Computed values

rock salt EuO / PBE+D3 / lattice constant a 5.012 Å; vs expt.: a = 5.141 Å
Heusler HfRu2Sn / HSEsol / lattice constant a 6.338 Å
L12 Al3Sc / BEEF-vdW / lattice constant a 4.095 Å; vs expt.: a = 4.104 Å (cubic)
orthorhombic BH4Li (Pnma, #62) / revPBE+D3 / lattice constant a 6.662 Å / lattice constant b 4.256 Å / lattice constant c 6.533 Å
tetragonal Br2CuO2Sr2 (I4/mmm, #139) / r2SCAN0 / lattice constant a 3.967 Å / lattice constant c 17.902 Å; vs expt.: a = 3.991, c = 17.136 Å (diffraction)
KCN (Pmmn) / rVV10 / lattice constant a 4.117 Å / lattice constant b 6.021 Å / lattice constant c 5.280 Å; vs expt.: a = 4.192 Å (5 K, neutron powder diffraction, on the paper's own axes)
γ-TiAl (P4/mmm) / SCAN / lattice constant a 2.802 Å / lattice constant c 4.112 Å; vs expt.: TiAl (tetragonal P4/mmm): a = 2.826, c = 4.074 Å (phase in multiphase Dy-doped Ti-Al alloy, XRD Rietveld refinement)
frankdicksonite (BaF2) / r2SCAN+D4 / lattice constant a 6.183 Å; vs expt.: a = 6.18 Å (CaF2 type (C1))
Sc5Pb3 (P63/mcm) / optB88-vdW / lattice constant a 8.515 Å / lattice constant c 6.164 Å; vs expt.: a = 8.467, c = 6.158 Å (diffraction)
tetragonal CeK2O8P2 (I41/amd, #141) / rVV10 / lattice constant a 6.913 Å / lattice constant c 17.856 Å; vs expt.: a = 7.032, c = 16.68 Å (diffraction)
orthorhombic N8Si5Sr2 (Pmn21, #31) / LAK / lattice constant a 5.723 Å / lattice constant b 6.850 Å / lattice constant c 9.352 Å
NaCl-type NNd / rVV10 / lattice constant a 5.198 Å; vs expt.: a = 5.14 Å (NaCl type)
cubic Ba2CoO6W (Fm-3m, #225) / GGA-PBEsol / lattice constant a 8.016 Å; vs expt.: a = 8.108 Å (diffraction)
rhombohedral PtTe (R-3m, #166) / GGA-PBE / lattice constant a 4.016 Å / lattice constant c 20.561 Å; vs expt.: a = 3.953, c = 19.794 Å (single crystal, 200 K, single-crystal X-ray diffraction)
monoclinic B3Ba6BiS12 (P21/c, #14) / GGA-PBE / lattice constant a 13.053 Å / lattice constant b 21.265 Å / lattice constant c 8.551 Å / cell angle β 102.12 degrees
CrB-type BNb / LAK / lattice constant a 3.329 Å / lattice constant b 8.825 Å / lattice constant c 3.185 Å; vs expt.: a = 3.297, b = 8.722, c = 3.165 Å (on the paper's own axes)
alpha-Hg3K2S8Sn2 / HSE / lattice constant a 19.949 Å / lattice constant b 9.931 Å / lattice constant c 8.826 Å; vs expt.: a = 19.563, b = 9.853, c = 8.467 Å (293 K, diffraction, on the paper's own axes)
cubic MnO4V2 (Fd-3m, #227) / SCAN / lattice constant a 8.462 Å; vs expt.: a = 8.52 Å (cubic spinel, 298 K)
Tl2O3 (Ia-3) / HSE / lattice constant a 10.543 Å; vs expt.: a = 10.543 Å (avicennite, diffraction)
BaSrTi2O6 (Fm-3m) / r2SCAN+rVV10 / lattice constant a 7.884 Å
tetragonal Cr5Ge3 (I4/mcm, #140) / revTPSS / lattice constant a 9.290 Å / lattice constant c 4.691 Å; vs expt.: a = 9.41, c = 4.783 Å (D8_m (W5Si3 type))
zinc-blende BP (F-43m) / LAK / lattice constant a 4.557 Å; vs expt.: a = 4.538 Å (zinc blende, single crystal, 100 K, single-crystal XRD)
Sc5Sn3 (P63/mcm) / DFT-LDA / lattice constant a 8.260 Å / lattice constant c 5.938 Å; vs expt.: a = 8.35, c = 6.055 Å (diffraction)
LiYF4 (I41/a) / r2SCAN+rVV10 / lattice constant a 5.132 Å / lattice constant c 10.703 Å; vs expt.: a = 5.197, c = 10.735 Å